rhombohedral SbAs in R3m, No. 160
functional: rev-vdW-DF2
average volume per atom: 26.3 Å^3/atom
measured: SbAs (R-3m): volume 25.35 Å³/atom (diffraction)

Ba2(CN2)Cl2 in C2/m
functional: DFT-r2SCAN
density: 3.67 g/cm³
energy relative to the most stable decomposition products: -28 meV per atom
atomisation energy per atom: 5.24 eV atom⁻¹

MoCrAl2B2 in Amm2
functional: DFT-PBEsol
density: 5.72 g/cm³
density of states at the Fermi level: 0.29 per eV per atom

cubic LiDy6S8 in Fm-3m, No. 225
functional: DFT-r2SCAN
density: 6.27 g/cm³
energy relative to the most stable decomposition products: 12 meV per atom
density of states at the Fermi level: 0.16 per eV per atom